- LiNaS (P4/nmm, tetragonal): hybrid DFT (HSE06) theoretical band gap 4.2 eV
- Ag19Cu21 (P1, triclinic), (001)-oriented surface: DFT (r2SCAN) non-dissociative H2O adsorption energy with the r2SCAN functional -0.30 eV
- phi-In2Ag: DFT (r2SCAN) calculated density 8.35 g/cm3, decomposition energy ΔE_d (compound minus competing phases) 23 meV atom⁻¹, cohesive energy 2.59 eV atom⁻¹, N(E_F) 0.39 per eV per atom
- GaLaSe2 (Pm, monoclinic): HSE06+D3 theoretical band gap 0.9 eV
- Cu3LaSi2 (C2/m, monoclinic), (101)-oriented surface: DFT (r2SCAN) surface energy per unit area 1.3 J/m²
- Hf3NaN4 (P6_3/mmc, hexagonal): DFT (PBEsol) theoretical band gap 0.0 eV
- CaGeO3 (Cmcm, orthorhombic), (130)-oriented surface: DFT (r2SCAN) ionization energy 4.8 eV
- manganochromite (Cr2MnO4): r²SCAN+U total magnetic moment per atom 0.1 μ_B/atom; vs lab value: saturation moment per atom = 0.176 μB
- Sc2SeS2 (Immm, orthorhombic): TASK theoretical band gap 2.1 eV
- Ga10CdO16 (R3m, rhombohedral): DFT (r2SCAN) total magnetic moment per atom 0.0 μ_B/atom
- Sc8Sb4Te3 (C2/m, monoclinic): DFT (r2SCAN) theoretical band gap 0.0 eV
- WMo2O6 (P42/mnm), (110) surface: r²SCAN+U ionization energy 5.2 eV
- Ge64O (Cm, monoclinic), spin-unpolarized: r²SCAN+rVV10 enthalpy of formation 0.0 eV atom⁻¹
- chalcopyrite LiGaTe2 (I-42d), (110) surface: r²SCAN+rVV10 ionization energy 5.8 eV
- Rb2SeCl4 (P4/mmm, tetragonal), (111)-oriented surface: DFT (r2SCAN) ionization energy 5.5 eV
- AlLa3C3 (Pnma, orthorhombic): r²SCAN+D4 enthalpy of formation -0.2 eV atom⁻¹
- L1₂-ordered AgPt3: r²SCAN+rVV10 enthalpy of formation 0.0 eV atom⁻¹
- In2Ag2Te3S (C2, monoclinic): hybrid DFT (HSE06) theoretical minimum direct band gap 1.02 eV, theoretical band gap including spin-orbit coupling 0.87 eV
- NiWO4 (P2/c), (010) surface: the study of adsorption in HSE06 (starting from r²SCAN's structures) adsorption energy E_ads of CO calculated with the HSE06 hybrid functional -0.40 eV, adsorption energy E_ads of H2O calculated with the HSE06 hybrid functional -0.81 eV, E_ads(CO) − E_ads(H2O) (HSE06) 0.40 eV
- ZrSc4N4 (I4/m, tetragonal): DFT (PBEsol) bulk modulus K 179 GPa
- GaCo3Fe2 (P-3m1, trigonal), (10-14)-oriented surface: RPBE RPBE adsorption energy of H -0.60 eV
- Ba3Lu4O9 (R3), (01-12) surface: DFT (r2SCAN) surface energy per unit area 1.0 J/m²
- Cu4LaAsP2 (P4/nmm, tetragonal): DFT (r2SCAN) E_form of the lowest-energy stoichiometric antisite pair 2.17 eV
- NdNi3Ga2 (P-62m), (10-10) surface: DFT (r2SCAN) non-dissociative H2S adsorption energy with the r2SCAN functional -0.72 eV
- SrLi2SiTe4 (I-42m, tetragonal): HSE06+D3 total magnetic moment per atom 0.0 μ_B/atom
- Ag8TaGe7Si8P24 (Cm, monoclinic): DFT (r2SCAN) calculated density 4.31 g/cm3, decomposition energy ΔE_d (compound minus competing phases) 69 meV atom⁻¹, cohesive energy 3.76 eV atom⁻¹
- V2GdO4 (I4_1/amd, tetragonal): r²SCAN+rVV10 elongation of the equilibrium crystal shape 1.04, equilibrium morphology flatness 1, weighted surface energy γ̄ (Wulff shape) 1.72 J/m², energy of formation for a particle 5 nanometres in size -2.823 eV atom⁻¹, Wulff crystal sphericity 0.957
- Mo4Hf9B (P6_3/mmc, hexagonal): DFT (r2SCAN) volume 19 Å^3/atom; vs lab value: volume = 19.27 Å³/atom (diffraction)
- RuRhS4 (P2_1/c, monoclinic), (010)-oriented surface: the study of adsorption in BEEF-vdW (on RPBE's structures) Bayesian error estimate σ for the adsorption energy of hydrogen (BEEF-vdW) 0.10 eV, Bayesian error estimate σ for the adsorption energy of sulfur (BEEF-vdW) 0.08 eV, BEEF-vdW error estimate for the adsorption energy of hydrogen relative to that of sulfur 0.10 eV
- AuSb (Pmma): r²SCAN+rVV10 enthalpy of formation 0.1 eV atom⁻¹
- Rb3Au3As2 (R-3m): DFT (r2SCAN) calculated density 6.81 g/cm3, decomposition energy ΔE_d (compound minus competing phases) -71 meV atom⁻¹, cohesive energy 2.86 eV atom⁻¹
- TiCuKTe3 (Cmcm, orthorhombic): r²SCAN+rVV10 total magnetic moment per atom 0.0 μ_B/atom